Calculated properties

Compound  Symmetry  System  measured  Theory  Result
ScFeP  P-62m  (11-21) surface plane  -  RPBE  nitrogen adsorption energy calculated with the RPBE functional -1.26 eV
Ba4Be3SiO6N2  C2/m  -  -  an optimally tuned hybrid (PBE-based)  SR exact-exchange weight from optimal tuning 23.3 %; Wannier function spread (tuning orbital) 2.20 Å²
TiO2  Pm-3m  -  TiO2 (P42/mnm): formation enthalpy = -943.9 kJ/mol (298 K, CODATA review of thermochemical data)  r2SCAN+rVV10  enthalpy of formation -3.28 eV/atom
YNiGe  P63/mmc  -  -  r²SCAN  density 6.57 g cm⁻³; formation energy ΔE_cp relative to the most competing phases 36 meV atom⁻¹; cohesive energy E_c 5.01 eV/atom; DOS at E_F 0.72 per eV per atom
Sb2Se3  R-3m  -  Sb2Se3 (phase not stated): band gap = 1.2 eV (direct, approximate)  HSE06+D3  calculated band gap 0.00 eV
LiGd2SiB3O10  P-1  -  -  r²SCAN  mean atomic volume 9.6 Å³ per atom
MgHfN2  I41/amd  -  -  r²SCAN  Wulff-shape surface energy Σγ_hkl A_hkl/ΣA_hkl 1.47 J/m²; surface area fraction of the dominant form on the equilibrium crystal shape 39 %; Wulff shape flatness 1; particle elongation (Gibbs–Wulff construction) 1; sphericity of the Wulff shape 0.84; ΔE_f (5 nm particle) -1.557 eV/atom
Ca2Nd2Mn2O9  P321  -  -  HSE06  mean atomic volume 12.5 Å³ per atom
TaW17TcS35  Cm  -  -  r2SCAN+rVV10  K_0 63 GPa
CoNiSn3  Pnma  (100) surface plane  -  r²SCAN  molecular H2S adsorption energy (DFT, r2SCAN) -0.16 eV
Mg3Rh2F12  P-421m  -  -  r²SCAN  magnetic moment per atom 0.00 Bohr magnetons per atom
Hf3N4  C2/m  -  Hf3N4 (I-43d): band gap = 1.8 eV (at an unstated temperature, by x-ray absorption and emission); Hf3N4 (cubic (c-Hf3N4), I-43d): band gap = 1.8 eV  HSE06  calculated minimum direct energy gap 1.91 eV; calculated band gap including spin-orbit coupling 1.88 eV